First-principles data

Compound, Symmetry, Case, experiment, Theory, Result
Cu2VO3(PO4), Cm, -, -, GGA-PBEsol, V/N 12.2 Å³ per atom
LiCuO2, R-3m, -, -, r2SCAN meta-GGA, total magnetic moment per atom 0.00 μB per atom
IrBi4Br2, I4/m, -, -, GGA-PBE, E_f -0.28 eV/atom
LuMo3B8, P6/mmm, -, -, r2SCAN meta-GGA, E_f -0.46 eV/atom
Ba(AsF6)2, P-4m2, -, -, DD-r2SCANH with spin-orbit coupling, calculated band gap 12.79 eV
Fe3Ir3Ga2, P-4m2, "double counting: fixed, kelvin: 600", -, PBEsol+DMFT at 600 K with a fixed double counting, "proportion of states on the magnetic ions at the poorer edge of the DMFT band gap, defined as 0 if the gap is absent or set by a broad band 0.0 %; DMFT lasting moment m averaged over the Fe sites 2.5 μB"
Zn2TcO4, Imm2, -, -, r2SCAN meta-GGA, average sound velocity vm 3.43 km s⁻¹; longitudinal sound velocity along the fastest direction 6.59 km s⁻¹; minimum sound velocity over all directions 2.35 km s⁻¹; polycrystalline acoustic impedance 39.7 MRayl; amorphous limit of the lattice thermal conductivity at 300 K from the Cahill model 1.17 W m⁻¹ K⁻¹
hexagonal Ge2Sb2Te5, -, -, "density = 6.441 g/cm³ (trigonal, X-ray density)", GGA-PBE, ρ_calc 6.07 g/cm³; energy above the lowest-energy combination of other phases 4 meV/atom; energy of cohesion 2.88 eV/atom
K2CuAuCl6, P2_1/c, -, -, r2SCAN+rVV10, ρ_calc 3.71 g/cm³; energy above the lowest-energy combination of other phases 13 meV/atom; energy of cohesion 3.08 eV/atom
K3Os2Ta2O13, I4/mmm, -, -, r2SCAN meta-GGA, maximum local moment m_max 0.30 μB; magnetization 0.00 T; magnitude of the spin polarisation P at the Fermi energy 0.0 %; energy of the lowest non-ferromagnetic order relative to the ferromagnetic state -1 meV per magnetic atom
CsRbMnF6, F-43m, -, -, r2SCAN+U, E_f -2.94 eV/atom
GdAc2O4Br, P4/mmm, -, -, r2SCAN+rVV10, V/N 20.0 Å³ per atom
Na3CrF6, P-31c, -, -, r2SCAN+U, ρ_calc 2.91 g/cm³; energy above the lowest-energy combination of other phases 15 meV/atom
B2 TiRu, Pm-3m, -, volume = 14.42 Å³/atom (diffraction), GGA-PBE, V/N 14.6 Å³ per atom
KSi2N3, Cmc2_1, -, -, HSE06 hybrid DFT, "calculated smallest direct band-gap energy Eg,dir 5.48 eV"
Cs3CuO3, C2/m, -, -, r2SCAN+rVV10, ρ_calc 5.41 g/cm³; energy above the lowest-energy combination of other phases 77 meV/atom; energy of cohesion 3.29 eV/atom
Li2PdGa, F-43m, -, -, GGA-PBE, total magnetic moment per atom 0.00 μB per atom
SrP2O6, Pc, -, -, r2SCAN meta-GGA, total magnetic moment per atom 0.00 μB per atom
MgBeSiO4, I-4, -, -, GGA-PBE, ρ_calc 2.83 g/cm³; energy above the lowest-energy combination of other phases 39 meV/atom; energy of cohesion 5.93 eV/atom
Na5GaGe2, P2_1/m, -, -, r2SCAN meta-GGA, calculated band gap 0.43 eV
Ba2CrO3I, P4/nmm, -, -, r2SCAN+rVV10, V/N 20.1 Å³ per atom
HfWF3, Pmmm, -, -, r2SCAN meta-GGA, B0 79 GPa
GaAlS2, P2_12_12_1, -, -, r2SCAN meta-GGA, E_f -0.81 eV/atom
NiAs-type TiTe, P6_3/mmc, -, -, GGA-PBE, ρ_calc 6.82 g/cm³; energy above the lowest-energy combination of other phases 110 meV/atom; energy of cohesion 4.46 eV/atom; electronic density of states at the Fermi level N(EF) 0.78 per eV per atom